Calculated properties

Formula & Space group & System & Theory & Remark & Result & observed \\
\hline
rutile O2V & P42/mnm & - & DFT (PBEsol) & - & density of states within about 0.2 eV of the Fermi level 0.507 states/eV per atom; spin polarisation near the Fermi level 82.87 %; largest spin moment on one atom 1.016 μB & - \\
BInN2 & P3m1 & - & PBE0 & - & theoretical band gap 2.6 eV & - \\
Mo4SSe7 & Pm & uniaxial strain ∥ [100]: -1% & GFN1-xTB (tight binding) & doubtful: it relaxed to a cell whose proportions differ from the given one's by over 8% & volume 20 Å³/atom & - \\
L12 Au3Pt & - & - & rev-vdW-DF2 & - & bulk modulus 179 GPa & - \\
wurtzite CdSe & P63mc & uniaxial strain ∥ [0001]: +3% & PBE+D3 & - & volume 29 Å³/atom & unstrained CdSe (P63mc): volume 28.05 Å³/atom (diffraction) \\
CCo3Fe3Ga2 & P4mm & at 4.5 GPa & DFT (PBE) & - & volume 11 Å³/atom & - \\
wurtzite AlN & P63mc & biaxial ε∥ = +1.6%, (11-20) plane & DFT (PBE) & - & theoretical smallest direct gap 4.044 eV & unstrained AlN (hexagonal, P63mc): band gap 6.0 eV \\
Hf2NbO8Zr & Pmm2 & - & DFT (LDA) & - & energy of formation -3.7 eV/atom & - \\
GeSi3Ti3V & Pm & - & DFT (PBE) & - & density of states within about 0.2 eV of the Fermi level 0.627 states/eV per atom & - \\
Fe2Mn & C2/m & uniaxial strain ∥ [001]: +1.2% & DFT (PBEsol) & - & volume 11 Å³/atom & - \\
Pb2TiSnO6 & Pmm2 & - & DFT (PBE) & - & hole mass (harmonic mean over directions) 0.636 m_e & - \\
As3Ga2In & Imm2 & biaxial ε∥ = -0.5%, (010) plane & DFT (PBE) & - & energy relative to the unstrained cell 0.550 meV/atom; mean in-plane stress, positive in tension -0.615 GPa & - \\
As2In4NP & P-42m & - & DFT (r2SCAN) & doubtful & density of states within about 0.2 eV of the Fermi level 0.039 states/eV per atom & - \\
CdMgS2 & P3m1 & uniaxial strain ∥ [11-20]: +3% & PBE+D4 & - & volume 24 Å³/atom & - \\
HfVSi2 & Pmmm & - & DFT (PBE) & - & lowest optical phonon at the zone centre (negative if imaginary) -84.96 cm⁻¹ & - \\
CoNi2Si6 & P-3m1 & - & SevenNet-l3i5 (machine-learned potential) & - & volume 13 Å³/atom & - \\
CoSbO4 & I-4m2 & - & DFT (PBEsol) & doubtful & net moment 0.2 μB/atom & - \\
CdZnO2 & P3m1 & +1.5% biaxial strain in the (0001) plane & PET-OMat-S (machine-learned potential) & - & energy relative to the unstrained cell 2.898 meV/atom; mean in-plane stress, positive in tension 2.065 GPa & - \\
Ga3Ge & C2/m & - & DFT (LDA) & - & lowest optical phonon at the zone centre (negative if imaginary) 10.32 cm⁻¹ & - \\
Ba3O9SrTa2 & P-3m1 & biaxial ε∥ = -2%, (11-20) plane & DFT (PBEsol) & - & volume 15 Å³/atom & unstrained Ba3O9SrTa2 (P63/mmc): volume 16.34 Å³/atom (diffraction) \\
Fe5Ni2 & C2/m & - & DFT (PBEsol) & - & density of states within about 0.2 eV of the Fermi level 1.052 states/eV per atom; spin polarisation near the Fermi level -18.03 %; largest spin moment on one atom 2.368 μB & - \\
AgAl3 & C2/m & +1.6% biaxial strain in the (001) plane & EAM (force field) & - & energy relative to the unstrained cell 3.206 meV/atom; mean in-plane stress, positive in tension 1.808 GPa & - \\
half-Heusler ErNiSb & F-43m & biaxial ε∥ = -1.5%, (001) plane & DFT (LDA) & doubtful & density of states within about 0.2 eV of the Fermi level 3.931 states/eV per atom & - \\
C4NbTi7 & R3m & (10-10) plane strained biaxially by +2.4%, remaining dimensions unchanged & PET-MAD-S 1.6 (machine-learned potential) & - & energy relative to the unstrained cell 16.19 meV/atom; mean in-plane stress, positive in tension 7.768 GPa & - \\